First-principles data

PBEsol+U run on NiO (R-3m) finished: cell volume per atom = 9 Å^3/atom [experiment: NiO (Fm-3m): volume 9.11 Å³/atom (diffraction)]
DFT-PBEsol run on SnSiO4 (Pmmm) (remark: without LO-TO splitting) finished: ω_max(Γ) = 900 cm^-1
WC run on CoGe2 (I4/mmm) finished: DOS within ~0.2 eV of E_F = 0.622 states/eV per atom, average v_F = 4.682 10⁵ m/s, relative energy vs. the I4/mcm polymorph = 326.6 meV per atom
SevenNet-0 (machine-learned potential) run on NbCu7 (Fm-3m), -1.6% biaxial strain in the (001) plane finished: cell volume per atom = 13 Å^3/atom
DFT-PBEsol run on CaMgTi4O10 (Amm2) (remark: doubtful) finished: conduction-band effective mass = 1.24 m_e
r2SCAN+rVV10 run on Y2Pt5P2 (P4/mmm) (remark: doubtful) finished: DOS within ~0.2 eV of E_F = 0.290 states/eV per atom
DFT-r2SCAN run on Sr3AsClBr2 (P4/mmm) finished: cell volume per atom = 34 Å^3/atom
mBEEF run on Sc2InS (R3m) finished: cell volume per atom = 21 Å^3/atom
HISS run on NaIrS2 (P-3m1) finished: cell volume per atom = 18 Å^3/atom
vdW-DF2 run on CsRbMnF5 (Pmmm) finished: calculated band gap = 0.3 eV
DFT-PBEsol run on D03 Cu3Al, +0.75% biaxial strain in the (110) plane finished: DOS within ~0.2 eV of E_F = 0.267 states/eV per atom, average v_F = 11.78 10⁵ m/s, E(ε) − E(0) = 1.121 meV per atom, average in-plane normal stress (+ tensile, − compressive) = 2.237 GPa
DFT-HSE06 run on MnCr2SiSe6 (R3), +2% biaxial strain in the (0001) plane finished: net magnetic moment μ = 1.1 Bohr magnetons per atom
PET-OMAD-S (machine-learned potential) run on Pb5Ge6C (Pm) (remark: doubtful: it relaxed to a cell whose proportions differ from the given one's by over 8%) finished: polycrystalline shear modulus in the Voigt-Reuss-Hill approximation = 9.11 GPa, Hill Young's modulus E_H = 25.24 GPa, Poisson's ratio from the Hill-averaged bulk and shear moduli = 0.385, longitudinal sound speed in the polycrystalline material = 2.423 km s⁻¹, transverse acoustic velocity v_T in polycrystalline form = 1.046 km s⁻¹, Debye temperature derived from elastic moduli = 120.9 K
DFT-r2SCAN run on NiCu (Pm-3m) finished: ΔE_f = 0.1 eV/atom
DFT-PBEsol run on Nb2Pd4InGa (Pmmm), +6.75% shear strain between [001] and [100] finished: calculated band gap = 0.0 eV
HLE16 run on corundum-type In2O3, +6.75% shear strain between [1-100] and [11-20] finished: calculated band gap = 2.1 eV [experiment: unstrained In2O3 (corundum (α), R-3c): optical gap 3.7 eV]
optB88-vdW run on Ag4Au5Pd (P2/m) (remark: doubtful: it includes the strain energy of another functional's geometry) finished: ΔE_f = -0.1 eV/atom
DFT-r2SCAN run on Ti3C2Si (P63/mmc), +2.25% shear strain between [11-20] and [0001] finished: DOS within ~0.4 eV of E_F = 0.300 states/eV per atom, E(ε) − E(0) = 2.933 meV per atom, shear stress = 3.526 GPa
DFT-r2SCAN run on NaCrO2 (C2/m) finished: net magnetic moment μ = 0.0 Bohr magnetons per atom
rVV10 run on C2F6Hg2O6S2 (P-1), at 6 GPa (remark: doubtful: the cell isn't fully relaxed) finished: calculated lowest direct bandgap = 3.171 eV
DFT-PBEsol run on Sn3Ge7Si2 (Cm) finished: cell volume per atom = 25 Å^3/atom
TM run on B1 CaO, +1.2% uniaxial strain along [110] finished: E(ε) − E(0) = 1.085 meV per atom, uniaxial stress (+ tensile, − compressive) = 2.386 GPa
GW (G₀W₀@r2SCAN) run on Rb3SF (Pm-3m) finished: onset of the high-absorption region (α ≥ 10/μm) = 4.927 eV, R(589 nm) = 7.402 %, refractive index at 589 nm = 1.748, Im(ñ) at 589 nm = 0.000, refractive index at 193 nm = 2.240, Im(ñ) at 193 nm = 1.139
rSCAN run on MgSnS2 (P4/mmm) (remark: doubtful: it includes the strain energy of another functional's geometry) finished: energy relative to the ordered Pmmm structure = 54.55 meV per atom